Computed values

GeNH6F (R3m) by PET-OMAD-S+D3(BJ) (machine-learned potential) => volume 10 Å³/atom
HfZr2Ag (P4/mmm) by HSE06 hybrid DFT => volume 22 Å³/atom
Sr4SbPBr2 (I-4m2) by PET-OMAD-S (machine-learned potential) => volume 33 Å³/atom
La4TeSe3Cl4 (Fmm2) by SevenNet-0+D3(BJ) (machine-learned potential) => volume 31 Å³/atom
IrNi (R-3m) by DFT-LDA => volume 12 Å³/atom
Al2PAs (P-4m2), -3% biaxial strain in the (110) plane by PBEsol+D3 => volume 21 Å³/atom
monoclinic Ba2BiTaO6, +2% biaxial strain in the (100) plane by r2SCAN meta-GGA => volume 16 Å³/atom
YTi2N3 (I4/mmm), at 1.5 GPa by DFT (PBEsol) => volume 11 Å³/atom
B4NAs3 (Amm2) by HSE06 hybrid DFT => volume 12 Å³/atom
CaAl2C2 (P-3m1) by optPBE-vdW => volume 13 Å³/atom
CdZn2In2O6 (R3m), -3% biaxial strain in the (11-20) plane by SevenNet-0 (machine-learned potential) => volume 14 Å³/atom
ScTiCu4ZnAl (P4/mmm) by LAK => volume 14 Å³/atom
ScCu2GaO4 (P-3m1), at 4 GPa by r2SCAN meta-GGA => volume 12 Å³/atom
Pb3CdSe2Te2 (R3m) by r2SCAN meta-GGA => volume 30 Å³/atom
TaGe2 (P6_222) by r2SCAN meta-GGA => volume 16 Å³/atom; vs experimental value: volume = 15.79 Å³/atom (diffraction)
MgZnSn (F-43m) by PET-OMat-S (machine-learned potential) => volume 22 Å³/atom
La4As3Sb (Cmmm) by DFT (PBEsol) => volume 30 Å³/atom
ZnAlBO4 (I-4), +1.6% biaxial strain in the (001) plane by vdW-DF-cx => volume 10 Å³/atom
BaGa4Al3 (P4/mmm) by HSE06 hybrid DFT => volume 22 Å³/atom
La2SSeH2 (P-3m1) by DFT (PBEsol) => volume 18 Å³/atom
ZrNbSn (I4/mmm), +1% biaxial strain in the (110) plane by DFT (PBEsol) => volume 21 Å³/atom
Mo2Ru3Ni (P3m1) by r2SCAN+rVV10 => volume 14 Å³/atom
CaZrBi2 (R-3m) by DFT (PBEsol) => volume 29 Å³/atom
Ge2SeS (Cm) by DFT-LDA => volume 21 Å³/atom